First-principles data

| Formula | Symmetry | System | Functional | Remark | Calculated lowest direct band-gap energy E_dir [eV] | measured |
|---|---|---|---|---|---|---|
| ZrSSe | No. 156 | 2D sheet, 2-layer | DFT (LDA) | - | 1.142 | - |
| BiSbSe2Te | R3m | sheet, 1 layer | hybrid DFT (HSE06) | - | 1.581 | bulk BiSbSe2Te (alloy, R-3m): band gap = 0.26 eV (5 K, onset of infrared transmittance) |
| SrCeO3 | P3m1 | - | hybrid DFT (HSE06) | - | 3.710 | - |
| Se2SiO6 | No. 14 | - | hybrid DFT (HSE06) | - | 5.941 | - |
| rocksalt BaSe | No. 225 | - | DFT-PBEsol | - | 1.996 | smallest direct gap = 3.66 eV (NaCl structure, 2 K, at X) |
| BiSb3Se3Te3 | Cm | - | DFT (LDA) | doubtful: the gap is so narrow that the bands may be crossed or inverted | 0.079 | - |
| Janus SnSSe | No. 156 | 2D sheet, 2-layer | r²SCAN+D3(BJ) | - | 1.542 | - |
| B20 RuSi | - | - | hybrid DFT (HSE06) | doubtful: the step to a band edge, which was taken from another method's bands, may not hold here | 0.745 | band gap = 0.26 eV (electrical transport) |